Calculated properties

With r2SCAN, we obtain for GeSiO4 (space group Cmmm) (at 4 GPa) a maximum distance from Ge to its first-shell neighbors of 1.904 Å and a volume change of -1.391 %. Calculations on AlGaGe2Nb7Ta (space group P1) with vdW-DF2 yield a heat of formation of -0.17 eV atom⁻¹. With PBEsol, we obtain for AsSb4Y5 (space group I4/mmm) an electronic density of states near the Fermi level (within about 0.2 eV) of 0.145 states/eV per atom, a GH of 38.80 GPa, an isotropic Young's modulus in the Voigt–Reuss–Hill (VRH) scheme of 97.75 GPa, an elastic modulus C11 of 117.1 GPa, an elastic modulus C12 of 66.94 GPa and an elastic modulus C13 of 18.29 GPa. With r2SCAN, we obtain for O3RuY (space group Pnma) a volume per atom of 11.4 Å^3/atom. Calculations on strontium carbonate (space group Imm2) with SevenNet-0 (machine-learned potential) yield a heat of formation of -2.29 eV atom⁻¹. Experiment gives SrCO3 (Pnma) a formation enthalpy of -1220.1 kJ/mol (298 K). With HSE06, we obtain for La2Ni2GeSi (space group P-6m2) an electronic density of states near the Fermi level (within about 0.2 eV) of 0.633 states/eV per atom. Calculations on Zn7Se5Te2 (space group R3m) with PET-OMat-S+D3(BJ) (machine-learned potential) yield a compression modulus of 57 GPa. Calculations on MgS4Se2Zn5 (space group P3m1) with MACE-MPA-0 (machine-learned potential) yield a softest optical mode frequency at q = 0 (negative if unstable) of 35.57 cm^-1. Calculations on AlB2N3 (space group Imm2) (-1% biaxial strain in the (010) plane) with PET-MAD-S 1.6+D3(BJ) (machine-learned potential) yield a volume per atom of 7.1 Å^3/atom. With vdW-DF2, we obtain for tantalum digermanide (space group Fddd) a volume per atom of 18.1 Å^3/atom. When TaGe2 (P6222) is measured, the volume is 15.79 Å³/atom (diffraction). Calculations on BiP3 (space group R3) with PBE0 yield a calculated band gap of 1.73 eV. With PBEsol, we obtain for Sr3BaO4 (space group Pm-3m) a heat of formation of -2.72 eV atom⁻¹. With LDA, we obtain for In2CCl2 (space group P-3m1) an electronic density of states near the Fermi level (within about 0.2 eV) of 0.082 states/eV per atom. Calculations on Ge3Hg4SiTe4 (space group P3m1) (-0.75% biaxial strain in the (0001) plane) with r2SCAN (remark: without LO-TO splitting) yield a highest-frequency Γ mode without LO–TO splitting of 227 cm^-1. With HSE06, we obtain for LaCuAl5 (space group P4/mmm) an electronic density of states near the Fermi level (within about 0.2 eV) of 0.288 states/eV per atom. Calculations on HgLi2Te2 (space group I4/mmm) with PBEsol yield an imaginary refractive index (193 nm) of 2.028. With PET-MAD-S 1.6 (machine-learned potential), we obtain for Si3GeC6 (space group Cm) (+1.5% biaxial strain in the (100) plane, other dimensions held) a softest optical mode frequency at q = 0 (negative if unstable) of 181.0 cm^-1. With r2SCAN+D3(BJ)-ATM, we obtain for BCT-zinc(II) oxide a volume per atom of 12.3 Å^3/atom. As measured, ZnO (P63mc) has a volume of 11.90 Å³/atom (298 K, diffraction). Calculations on SrZn2AlGe (space group Fmm2) with PET-OMat-S (machine-learned potential) yield an ω_max(Γ) of the simulation cell of 300.2 cm^-1. With HSE06, we obtain for In2GaAlAsP3 (space group Cm) a volume per atom of 23.6 Å^3/atom. With PBEsol, we obtain for W8Hg (space group I4/mmm) (+3.6% uniaxial strain along [001]) (remark: without LO-TO splitting) a highest-frequency Γ mode without LO–TO splitting of 210 cm^-1. With HSE06+D3(BJ), we obtain for BiSb2ScSe2Te4 (space group Pm) a calculated band gap of 0.91 eV. Calculations on BaH3Sc3Sn3Sr2 (space group R32) with PBEsol yield a softest optical mode frequency at q = 0 (negative if unstable) of 57.36 cm^-1. With LDA, we obtain for Rb2RuO2Cl4 (space group I4/mmm) (remark: doubtful) an average electron effective mass of 7.52 mₑ.